compound	space group	system	lab value	theory	remark	calculated largest gap near EF [eV]	calculated energy separation between the highest filled and lowest empty states [eV]
Al4Sb3P	P-43m, no. 215	neutral Al self-interstitial, simulation box of 32 atoms	-	LAK	-	1.031	0.000
Ge3Si7	P1, no. 1	-	Si0.70Ge0.30 (alloy, amorphous): optical gap = 1.5 eV (film, hydrogenated (a-Si1-xGex:H))	DFT-LDA	doubtful: the k-points may have missed a band edge, or a crossing of bands	0.547	0.547
BiSb3Se3Te3	Cm, no. 8	-	-	PBEsol+D3	-	0.252	0.252
Mg3PAs	Pmm2, no. 25	neutral As on the P site, simulation box of 30 atoms	-	PBE+D3	-	1.291	1.291
BiSb3S3Te3	-	Se on the Te site (site 1 of 3) in a sheet, 1 out of 6	-	HSE06@PBE	-	1.258	1.258
Ga5P2As3	I-4m2, no. 119	-	GaAs0.6P0.4 (alloy, F-43m): band gap = 1.91 eV (300 K)	r2SCAN meta-GGA	-	1.419	1.419
MoSeTe	P-6m2, no. 187	neutral Se on the Mo site (next to 6 Se), simulation box of 24 atoms	-	PBE+D3(BJ)	-	0.262	0.000
SnMgSSe	R3m, no. 160	-	-	DFT (PBE)	-	0.421	0.421